Formula  Symmetry  System  experimental value  Functional  Remark  Result
AuNi5Sn2  Amm2, no. 38  -1.5% uniaxial deformation along [010]  -  PBEsol+SOC  -  density of states N(E) averaged over approximately E_F ± 0.2 eV 0.578 states/eV per atom
Cu2Se2Tl  I4/mmm, no. 139  -  -  PBEsol  -  cell volume per atom 20.2 Å^3/atom
wurtzite-derived GeMgN2  -  -0.75% equibiaxial strain in (001)  -  PBE  -  lowest q = 0 optical phonon frequency ν_opt (minus sign if imaginary) 157.2 cm⁻¹; average ε_∞ 4.997; orientationally averaged refractive index in the long-wavelength limit 2.235
GeN2Zn  P3m1, no. 156  -  GeN2Zn (Pna21): volume = 11.40 Å³/atom (diffraction)  PET-OMat-S (machine-learned potential)  -  cell volume per atom 12.0 Å^3/atom
GeO16Si6Sn  C2, no. 5  -  -  PBE+D3(BJ)  -  m_e* 0.77 m_0
AlGaN2O8  C2, no. 5  +1.6% equibiaxial strain in (001)  -  PBE  -  cell volume per atom 11.3 Å^3/atom
Al2AsP  Cm, no. 8  -  -  PET-OMat-S (machine-learned potential)  -  heat of formation -0.55 eV atom⁻¹
InGaNAs  R3m  -  -  PET-OMat-S (machine-learned potential)  without LO-TO splitting  highest Γ-point phonon frequency 569 cm⁻¹